Computed values

Crystal; Symmetry; System; Method; Remark; Formation energy from the elements [eV/atom]; observed
Fe3Co; Pmmn; -; PET-OMat-S (machine-learned potential); -; 0.1; -
VZnAl2; I-4m2; -; DFT (r2SCAN); -; -0.2; -
FeB-type titanium monosilicide; Pnma, #62; -; DFT (PBEsol); -; -0.9; formation enthalpy -143 kJ/mol (mass spectrometry)
rhombohedral AgInSeTe; R3m, #160; -; DFT (LDA); doubtful: it includes the strain energy of another functional's geometry; -0.2; -
monoclinic BaAu₂AlGa; P2₁/m, #11; superlattice, 2/2 stacking; DFT (PBEsol); -; -0.6; -
orthorhombic Ti₄InPb; Amm2, #38; superlattice, 1/1 stacking; LAK; doubtful: it includes the strain energy of another functional's geometry; 0.0; -
monoclinic yttrium fluorosulfide; C2/m, #12; -; hybrid DFT (HSE06); -; -3.2; -
beta-CuCNS; P6₃mc, #186; -; DFT (r2SCAN); -; 0.1; -
GaAlO2; R-3m; -; DFT (r2SCAN); -; -2.5; -
Cr4BC; P4/mbm; 2 + 2 superlattice; hybrid DFT (HSE06); -; 0.5; -
D03 Fe₃Ge; -; -; DFT (PBEsol); -; -0.1; -
orthorhombic BaPdRuSiGe; C222, #21; superlattice, 2/2 stacking; DFT (r2SCAN); -; -0.7; -
tetragonal Mo₂IrCo; P4/mmm, #123; -; DFT (LDA); doubtful: it includes the strain energy of another functional's geometry; -0.2; -
triclinic ordered Nb₂Se₁.₅S₁.₅; P1̄, #2; superlattice, 2/2 stacking; DFT (r2SCAN); -; -1.1; -
Nb2Cd3Ir3; R-3m; 1 + 1 superlattice; DFT (PBEsol); -; 0.1; -
BaIrS2; Cmcm; -; PET-MAD-S 1.6 (machine-learned potential); -; -1.3; -
SrGeN; P4/nmm; -; vdW-DF3-opt1; -; -0.8; -
orthorhombic Rh₁₀SnPb; Cmmm, #65; superlattice, 1/1 stacking; DFT (r2SCAN); -; 0.0; -
tetragonal PrSCl; P4/nmm, #129; -; PET-OMat-S (machine-learned potential); -; -2.2; -
trigonal U₂CuAuSn₂; P3̄m1, #164; superlattice, 2/2 stacking; DFT (PBEsol); -; -0.1; -
tetragonal Hf₂SiGeO₈; I4̄m2, #119; superlattice, 1/1 stacking; DFT (PBEsol); -; -3.0; -
monoclinic Sr₄BiSbBr₂; P2₁/m, #11; superlattice, 2/2 stacking; PET-OMat-S (machine-learned potential); -; -1.4; -
cubic cadmium metasilicate; Pm3̄m, #221; -; RPA@r2SCAN; -; -2.1; CdSiO3 (phase not stated): formation enthalpy -271.06 kcal/mol (298 K)
hexagonal BaCaHg₂Ge₂; P6̄m2, #187; superlattice, 2/2 stacking; DFT (LDA); doubtful: it includes the strain energy of another functional's geometry; -0.7; -